According to DFT-r2SCAN, Ta2CN (P3m1) (-1% biaxial strain in the (0001) plane) (remark: without LO-TO splitting) has a top zone-centre optical mode of 686 cm^-1.
At the DFT-r2SCAN level, tetragonal HfZrTi$_{2}$As$_{2}$ (I4mm) (pressure: 2.5 GPa) (remark: without LO-TO splitting) shows a top zone-centre optical mode of 366 cm^-1.
According to DFT-PBEsol, rhombohedral Na$_{2}$SrGeI$_{6}$ (R3) (at the lattice parameters of Na$_{2}$SrSnI$_{6}$) (remark: without LO-TO splitting) has a top zone-centre optical mode of 143 cm^-1.
According to DFT-PBEsol, MgZn7O8 (P3m1) (-3% biaxial strain in the (0001) plane) (remark: without LO-TO splitting) has a top zone-centre optical mode of 573 cm^-1.
At the MEAM (force field) level, MoPt2-type VPt$_{2}$ (Immm) ((001) in-plane biaxial strain of +2%, no out-of-plane cell relaxation) (remark: without LO-TO splitting) shows a top zone-centre optical mode of 308 cm^-1.
According to DFT-HSE06, tetragonal Ag$_{2}$CuGeS$_{4}$ (I$\bar{4}$) (remark: without LO-TO splitting) has a top zone-centre optical mode of 373 cm^-1.
According to DFT-PBEsol, monoclinic NbMo$_{3}$Pd$_{8}$ (C2/m) (remark: without LO-TO splitting) has a top zone-centre optical mode of 233 cm^-1.
At the DFT-PBEsol level, rhombohedral MgHg$_{4}$SeTe$_{4}$ (R3m) (remark: without LO-TO splitting) shows a top zone-centre optical mode of 286 cm^-1.
According to DFT-PBEsol, monoclinic Sc$_{6}$Sn$_{2}$SiTe$_{3}$ (C2/m) (pressure: 1.5 GPa) (remark: without LO-TO splitting) has a top zone-centre optical mode of 314 cm^-1.
At the DFT-HSE06 level, ZrRu2Sn (Fm-3m) (-0.5% biaxial strain in the (001) plane) (remark: without LO-TO splitting) shows a top zone-centre optical mode of 229 cm^-1.
According to DFT-HSE06, orthorhombic Al$_{5}$N$_{3}$O$_{3}$ (Pmm2) (remark: without LO-TO splitting) has a top zone-centre optical mode of 1034 cm^-1.
According to rVV10, trigonal HfPt$_{2}$S$_{4}$Se$_{2}$ (P$\bar{3}$m1) (remark: without LO-TO splitting) has a top zone-centre optical mode of 314 cm^-1.
According to DFT-HSE06, Sr2Mg2SiGe (P4mm) (-2.25% uniaxial strain along [110]) (remark: without LO-TO splitting) has a top zone-centre optical mode of 303 cm^-1.
According to AM05, trigonal Ru$_{2}$AlSi$_{2}$ (P$\bar{3}$m1) (remark: without LO-TO splitting) has a top zone-centre optical mode of 394 cm^-1.
According to CHGNet 0.3.0 (machine-learned potential), NbRuO4 (Cmmm) (remark: without LO-TO splitting) has a top zone-centre optical mode of 557 cm^-1.
At the PET-OMat-S (machine-learned potential) level, tetragonal LaTaN$_{2}$S (P4mm) (remark: without LO-TO splitting) shows a top zone-centre optical mode of 575 cm^-1.
At the DFT-r2SCAN level, tetragonal B$_{7}$N$_{4}$P$_{3}$ (I$\bar{4}$m2) (remark: without LO-TO splitting) shows a top zone-centre optical mode of 1075 cm^-1.
At the DFT-PBEsol level, monoclinic Al$_{2}$C$_{3}$ (C2/m) (remark: doubtful: it relaxed to a cell whose proportions differ from the given one's by over 8%; without LO-TO splitting) shows a top zone-centre optical mode of 1529 cm^-1.
At the DFT-PBEsol level, rhombohedral In$_{3}$AlP$_{3}$Sb (R3m) (remark: without LO-TO splitting) shows a top zone-centre optical mode of 374 cm^-1.
At the DFT-PBEsol level, Zr3N2 (R-3m) (+1.2% uniaxial strain along [1-100]) (remark: without LO-TO splitting) shows a top zone-centre optical mode of 488 cm^-1.
At the DFT-PBEsol level, cubic RhSn$_{2}$ (Fm$\bar{3}$m) ((001) in-plane biaxial strain of +2%, no out-of-plane cell relaxation) (remark: without LO-TO splitting) shows a top zone-centre optical mode of 147 cm^-1.
At the DFT-r2SCAN level, orthorhombic In$_{2}$TlAl$_{2}$Sb$_{5}$ (Imm2) (remark: without LO-TO splitting) shows a top zone-centre optical mode of 308 cm^-1.
At the DFT-r2SCAN level, trigonal TiNbNi$_{2}$Zn$_{2}$ (P$\bar{3}$m1) (+2% strain along the [1$\bar{1}$00] axis, no transverse cell relaxation) (remark: without LO-TO splitting) shows a top zone-centre optical mode of 316 cm^-1.
According to DFT-PBEsol, cubic TiTaMnNi (F$\bar{4}$3m) (at the lattice parameters of TiTaMnIr) (remark: without LO-TO splitting) has a top zone-centre optical mode of 229 cm^-1.
According to DFT-r2SCAN, monoclinic Ca$_{5}$NbO$_{6}$ (C2/m) (remark: without LO-TO splitting) has a top zone-centre optical mode of 439 cm^-1.
At the DFT (LDA) level, rhombohedral LaBiAl$_{2}$O$_{6}$ (R3) (remark: without LO-TO splitting) shows a top zone-centre optical mode of 745 cm^-1.
According to DFT-PBEsol, cubic Cu$_{3}$Ga (Pm$\bar{3}$m) (remark: without LO-TO splitting) has a top zone-centre optical mode of 235 cm^-1.
According to DFT-r2SCAN, hexagonal BeHg$_{2}$STe$_{2}$ (P6$_{3}$mc) (remark: without LO-TO splitting) has a top zone-centre optical mode of 580 cm^-1.
According to rVV10, monoclinic Y$_{2}$In$_{2}$Se$_{5}$S (Cm) (-4.5% strain along the [001] axis, no transverse cell relaxation) (remark: without LO-TO splitting) has a top zone-centre optical mode of 283 cm^-1.
According to DFT-r2SCAN, Cd2Sc3InO8 (R-3m) (remark: without LO-TO splitting) has a top zone-centre optical mode of 628 cm^-1.
According to DFT-PBEsol, VHfWC3 (P-3m1) (remark: without LO-TO splitting) has a top zone-centre optical mode of 711 cm^-1.
At the DFT (LDA) level, r-BN (R3m) (+1% biaxial strain in the (0001) plane) (remark: without LO-TO splitting) shows a top zone-centre optical mode of 1361 cm^-1. When unstrained BN (rhombohedral, ABC stacking, R3m) is measured, the highest zone-centre phonon is 1366 cm⁻¹ (powder, Raman spectroscopy).